First-principles data

[DFT-PBE] B2 RhFe (space group Pm-3m): density of states within about 0.2 eV of the Fermi level = 1.032 states/eV per atom, mean Fermi velocity = 2.979 10⁵ m/s, spin polarisation near the Fermi level = -80.44 %, largest spin moment on one atom = 3.163 μB, Drude plasma energy (mean over directions) = 5.743 eV, resistivity times mean free path, ρλ (mean over directions) = 7.669 10⁻¹⁶ Ω m²; vs measured: ordered moment 3 μB (CsCl structure, for Fe, neutron scattering)
[optB88-vdW] cubic SnAuLi2 (space group No. 216), 1.5 GPa: density of states within about 0.2 eV of the Fermi level = 0.257 states/eV per atom, mean Fermi velocity = 10.43 10⁵ m/s
[rev-vdW-DF2] trigonal TiSnTe4 (space group No. 164), 3 GPa: density of states within about 0.2 eV of the Fermi level = 0.570 states/eV per atom
[DFT-PBEsol] L10 NiFe (space group No. 123), (001)-plane biaxial strain: -2%: density of states within about 0.2 eV of the Fermi level = 0.646 states/eV per atom, mean Fermi velocity = 4.540 10⁵ m/s, spin polarisation near the Fermi level = -22.04 %, largest spin moment on one atom = 2.444 μB, mean in-plane stress, positive in tension = -5.453 GPa; vs measured: unstrained Fe0.5Ni0.5 (alloy, Fm-3m): ordered moment 2.54 μB (single crystal, for Fe, 300 K, disordered, neutron scattering)
[PBE+SOC] orthorhombic Si3CGe2 (space group No. 44), biaxially strained by +4.5% in the (001) plane, cell otherwise fixed: density of states within about 0.2 eV of the Fermi level = 0.077 states/eV per atom
[DFT-PBE] Co2Ag2Al3 (space group Cm), +1% uniaxial strain along [001]: density of states within about 0.2 eV of the Fermi level = 0.494 states/eV per atom, energy relative to the unstrained cell = 0.469 meV/atom, uniaxial stress, positive in tension = 1.079 GPa
[PW91] monoclinic ordered Ba0.5Ca0.5Sb2 (space group No. 6): density of states within about 0.2 eV of the Fermi level = 0.255 states/eV per atom
[DFT (LDA)] tetragonal NiSe (space group No. 131), -3% axial strain in the [001] direction (remark: doubtful: the average over energy may be far from the value at the Fermi level itself, and can even change the other way): density of states within about 0.2 eV of the Fermi level = 0.469 states/eV per atom
[DFT-r2SCAN] gamma′-Co3Ta, 3 GPa: density of states within about 0.2 eV of the Fermi level = 0.678 states/eV per atom, mean Fermi velocity = 3.038 10⁵ m/s
[DFT-PBE] orthorhombic V3HfN4 (space group No. 65) (remark: doubtful): density of states within about 0.2 eV of the Fermi level = 0.650 states/eV per atom, spin polarisation near the Fermi level = 33.87 %, largest spin moment on one atom = 0.884 μB
[DFT-PBE] orthorhombic NiFeB2 (space group No. 38), (001)-plane biaxial strain: +1.2%: density of states within about 0.2 eV of the Fermi level = 0.391 states/eV per atom, mean Fermi velocity = 3.433 10⁵ m/s, spin polarisation near the Fermi level = 11.33 %, largest spin moment on one atom = 1.219 μB, energy relative to the unstrained cell = 3.221 meV/atom, mean in-plane stress, positive in tension = 5.434 GPa
[WC] ZrN (space group P63/mmc), +1.6% biaxial strain in the (0001) plane, other dimensions held: density of states within about 0.2 eV of the Fermi level = 0.263 states/eV per atom